DFT results

formula  symmetry  case  theory  result  measured
Cu₃SbTe₄  I-42m  (111) surface plane  r2SCAN+rVV10  γ_surf 0.44 J/m2  -
strontium lanthanum tantalum oxide (Sr₂LaTa₃O₁₁)  Immm  -  HSE06 hybrid DFT  V/N 14.3 Å³/atom  volume 13.71 Å³/atom (diffraction)
Ti8ON3  Cmmm  (112) surface  r2SCAN meta-GGA  E_vac − E_F 3.09 eV  -
Li4TiS4  I-42m  -  Boltzmann equation in r2SCAN  coherence fraction κ_C/(κ_P + κ_C) at 300 K from r2SCAN BTE calculations 4.32 %; anisotropy factor κ_lat(max)/κ_lat(min) at T = 300 K from the BTE with the r2SCAN meta-GGA 1.59; lattice thermal conductivity along the least conductive direction at 300 K (BTE, r2SCAN) 2.59 W/(m K); r2SCAN BTE mode-averaged phonon linewidth normalized by frequency at 300 K 3.40 %; avg. lattice thermal conductivity (LTC) at 300 K with the r2SCAN meta-GGA 3.61 W/(m K)  -